First-principles data

## Al₂NP in P4̄m2, No. 115, -2.4% uniaxial strain along [100]
PBEsol results
volume: 14.6 Å³/atom

## NbAlMg₂O₆ in I4/m, No. 87
MACE-MPA-0 (machine-learned potential) results
energy of formation: -2.69 eV/atom

## NbLaCa₂O₆ in I4/m, No. 87
PBEsol results
remark: without LO-TO splitting
top optical phonon: 797 cm-1

## CrAu4 in I4/m
PET-OMat-S (machine-learned potential) results
remark: not the ground state
volume: 17.3 Å³/atom

## Fe5Ir in C2/m
HSE06 results
volume: 12.8 Å³/atom

## CoAuS₂ in R3̄m, No. 166
PBEsol results
computed band gap: 0.19 eV

## AlCs₂Br₅ in P4/mmm, No. 123
PBEsol+D3(BJ) results
mean electron mass: 0.46 m_e

## Al₂In₂AsSb₃ in Pmm2, No. 25
LDA results
energy of formation: -0.18 eV/atom

## NaK2Br3 in I4/mmm
HSE06 results
mean electron mass: 0.37 m_e

## SnY₂CaO₆ in R3, No. 146, +4.5% biaxial strain in the (10-10) plane, other dimensions held
r²SCAN results
computed band gap: 3.72 eV

## PtK₂P₂ in Cmcm, No. 63
optPBE-vdW results
lowest optical phonon at the zone centre (negative if imaginary): 19.26 cm⁻¹

## Pt₆VTa in Cmmm, No. 65, +2.4% biaxial strain in the (001) plane
LDA results
computed band gap: 0.00 eV

## Cu₂BaAs₂ in P4/mmm, No. 123
PBEsol results
density of states within about 0.2 eV of the Fermi level: 0.390 states/eV per atom
Drude plasma energy (mean over directions): 4.678 eV
Drude plasma energy (in the basal plane): 4.752 eV
Drude plasma energy (along c): 4.527 eV
resistivity times mean free path, ρλ (mean over directions): 15.51 10⁻¹⁶ Ω m²
resistivity times mean free path, ρλ (in the basal plane): 14.96 10⁻¹⁶ Ω m²

## Cu₂NiSc₃ in P4/mmm, No. 123, on the lattice of Sc3NiZn2
SCAN results
density of states within about 0.2 eV of the Fermi level: 0.697 states/eV per atom

## V7Mo in I4/mmm
OFR2 results
density of states within about 0.2 eV of the Fermi level: 1.558 states/eV per atom

## rhombohedral BN, -0.75% biaxial strain in the (0001) plane
DD-RSH-CAM results
computed smallest direct gap: 7.370 eV
lab value: BN (hexagonal (layered), P63/mmc): smallest direct gap = 6.42 eV (film, 300 K, photocurrent excitation spectroscopy)